First-principles data

1. C-type Nd2O3: r2SCAN meta-GGA centroid of the Nd-projected phonon DOS 146 1/cm, centroid of the O-projected phonon DOS 373 1/cm
2. orthorhombic IrYGe2 (Immm): r2SCAN meta-GGA centroid of the Y-projected phonon DOS 134 1/cm, centroid of the Ir-projected phonon DOS 127 1/cm, centroid of the Ge-projected phonon DOS 180 1/cm
3. rhombohedral RhFeCa3O6 (R-3c): r²SCAN+U centroid of the Ca-projected phonon DOS 213 1/cm, centroid of the Fe-projected phonon DOS 238 1/cm, centroid of the Rh-projected phonon DOS 271 1/cm, centroid of the O-projected phonon DOS 400 1/cm
4. orthorhombic AgCaAsO4 (Cmcm): r2SCAN meta-GGA centroid of the Ag-projected phonon DOS 82 1/cm, centroid of the Ca-projected phonon DOS 216 1/cm, centroid of the As-projected phonon DOS 323 1/cm, centroid of the O-projected phonon DOS 433 1/cm
5. Rb2MnTe2 (Ibam): r²SCAN+rVV10 centroid of the Rb-projected phonon DOS 69 1/cm, centroid of the Mn-projected phonon DOS 154 1/cm, centroid of the Te-projected phonon DOS 84 1/cm
6. tetragonal C4H6FN3Zn (I-42d): r²SCAN+rVV10 centroid of the Zn-projected phonon DOS 187 1/cm, centroid of the C-projected phonon DOS 851 1/cm, centroid of the N-projected phonon DOS 750 1/cm, centroid of the H-projected phonon DOS 1629 1/cm, centroid of the F-projected phonon DOS 257 1/cm
7. AgMgP2O7 (C2): r2SCAN meta-GGA centroid of the Ag-projected phonon DOS 129 1/cm, centroid of the Mg-projected phonon DOS 304 1/cm, centroid of the P-projected phonon DOS 629 1/cm, centroid of the O-projected phonon DOS 514 1/cm
8. orthorhombic CdHg3Te4 (Pmn21): r²SCAN+rVV10 centroid of the Hg-projected phonon DOS 58 1/cm, centroid of the Cd-projected phonon DOS 93 1/cm, centroid of the Te-projected phonon DOS 108 1/cm
9. CsAlF4·2H2O (C2/c): r2SCAN meta-GGA centroid of the Cs-projected phonon DOS 63 1/cm, centroid of the Al-projected phonon DOS 441 1/cm, centroid of the O-projected phonon DOS 462 1/cm, centroid of the H-projected phonon DOS 1701 1/cm, centroid of the F-projected phonon DOS 290 1/cm
10. alpha-MnSe: r2SCAN meta-GGA centroid of the Mn-projected phonon DOS 123 1/cm, centroid of the Se-projected phonon DOS 129 1/cm
11. monoclinic RuCa2O4 (P21/c): r2SCAN meta-GGA first moment of the normalized phonon density of states 318 1/cm, first-moment Debye temperature 609 K, largest gap in the vibrational density of states (VDOS) 0 1/cm, ZPE 59.1 meV/atom, specific heat at constant volume at 298 K 0.575 J g⁻¹ K⁻¹ [measured: RuCa2O4 (orthorhombic S-Pbca layered perovskite): Debye temperature = 400 K (single crystal, calorimetric, relaxation calorimetry)]
12. MnIn(BO3)2 (P-1): r²SCAN+U centroid of the Mn-projected phonon DOS 279 1/cm, centroid of the In-projected phonon DOS 167 1/cm, centroid of the B-projected phonon DOS 892 1/cm, centroid of the O-projected phonon DOS 517 1/cm